B3LYP gives tetragonal ordered Rb0.5K0.5NbO3 [P4/mmm] (-0.8% uniaxial deformation along [001]) a calculated band gap of 3.15 eV.
PBE+D3(BJ) predicts that hexagonal ordered AlSe0.5S0.5 [P6_3mc] has an energy relative to the ordered P-3m1 structure of 0.369 meV/atom.
GW (G0W0 from PBE) predicts that wurtzite cadmium(II) sulfide (under an applied pressure of 4 GPa) has a calculated smallest valence-to-conduction band gap at the same k-point of 2.087 eV. Experiment gives CdS (hexagonal, P63mc) at ambient pressure a band gap of 2.42 eV.
DFT-LDA predicts that rhombohedral AlGaO3 [R3c] (under biaxial strain of +1% in the (0001) plane) has an a-axis length of 4.899 angstrom, a unit cell dimension c of 13.01 angstrom, a density of 5.333 g/cm3, an avg. NN distance rNN of 1.882 angstrom, a shortest O nearest-neighbour distance of 1.874 angstrom and a longest O bond length in the first coordination shell of 2.081 angstrom.
r2SCAN+D3(BJ) predicts that orthorhombic BrF3 (bromine(III) fluoride) [Cmc2_1] (+2% uniaxial deformation along [001]) (remark: doubtful) has an a-axis length of 5.164 angstrom, a b-axis lattice constant of 7.327 angstrom, a unit cell dimension c of 6.382 angstrom, an avg. NN distance rNN of 1.836 angstrom, a shortest Br nearest-neighbour distance of 1.768 angstrom and a strain averaged over the two transverse directions of -0.894 %. Measurements on BrF3 (Cmc21) find a = 5.315, b = 7.305, c = 6.624 Å (diffraction, on the paper's own axes).
DFT (PBEsol) predicts that M'-type dysprosium orthotantalate (-3% [010] uniaxial strain, lateral dimensions fixed) (remark: not the ground state; doubtful: the gap is so narrow that the bands may be crossed or inverted) has a calculated band gap of 0.12 eV.
PBE+D3(BJ) predicts that ScSb3Se4Te2 [R3m] has an electron effective mass of 0.39 m₀.
WC predicts that cubic BiRb3 (remark: doubtful: the gap is so narrow that the bands may be crossed or inverted) has a calculated band gap of 0.05 eV.
DFT (PBE) predicts that monoclinic ordered PtSi0.25Ge0.75 [Pm] (under biaxial strain of -1% in the (100) plane) has a DOS near EF (about ±0.2 eV) of 0.234 states/eV per atom.
DFT (PBEsol) gives a two-dimensional (2D) nanosheet of BrGaS (under an in-plane biaxial strain of -0.5%) a calculated smallest valence-to-conduction band gap at the same k-point of 1.516 eV.
LDA+U predicts that a two-dimensional (2D) nanosheet of Br4CoNi (under an in-plane biaxial strain of +0.75%) has a calculated band gap of 1.90 eV.
DFT (PBE) predicts that Mo2CrC2 [P4/mbm] has an E_form of 0.20 eV atom⁻¹.
PBE+D3 gives Li2CdZnP2 [R3m] (-4.5% uniaxial strain along [1-100], other dimensions held) a calculated band gap of 0.87 eV.
DFT (PBE) predicts that orthorhombic Co6P3W2 [Pmmn] has a magnetization M of 0.15 μ_B/atom.
DFT (PBEsol) predicts that hexagonal ScY [P-6m2] (under biaxial strain of +1.2% in the (0001) plane) has an atomic volume of 27.9 Å³/atom.
r2SCAN meta-GGA gives alpha-nickel monosulfide [P6_3/mmc] an atomic volume of 13.2 Å³/atom. In the lab, NiS (P63/mmc) shows a volume of 13.60 Å³/atom (diffraction).